First-principles data

B4C (Cm); DFT-PBEsol (remark: in the model cell's axes, which needn't be the real crystal's); elastic stiffness c11: 499 GPa; elastic stiffness c12: 108 GPa; elastic stiffness c13: 99.0 GPa; elastic stiffness c33: 559 GPa; elastic stiffness c44: 199 GPa; elastic stiffness c66: 184 GPa
InBr3 (C2/m); DFT-r2SCAN; a: 6.816 Å; lattice constant b: 11.798 Å; c-axis lattice parameter: 6.942 Å; angle between the a and c axes: 108.43 °; vs experimental value: a = 6.646, b = 11.641, c = 6.633 Å (diffraction, on the paper's own axes)
hübnerite (MnWO4); HSEsol (remark: in its own antiferromagnetic order); magnetization M: 0.00 Bohr magnetons per atom
Zn2Mo3O8 (P63mc); DFT-r2SCAN; theoretical Eg^dir: 1.93 eV; vs experimental value: smallest direct gap = 1.9 eV (single crystal, photoelectrochemical photocurrent spectrum)
MnP-type IrSi; BLYP; volume: 15.4 Å³/atom; vs experimental value: volume = 13.99 Å³/atom (diffraction)
marcasite-type RuSb2; rev-vdW-DF2; a: 5.995 Å; lattice constant b: 6.726 Å; c-axis lattice parameter: 3.213 Å; vs experimental value: a = 5.951, b = 6.674, c = 3.179 Å (diffraction, on the paper's own axes)
PbVO2(SeO3)F (Pbca); r²SCAN0; volume: 14.3 Å³/atom; vs experimental value: volume = 14.46 Å³/atom (293 K, diffraction)
spinel ZnCr2S4; RPBE; highest Γ-point phonon frequency including LO-TO splitting: 360 1/cm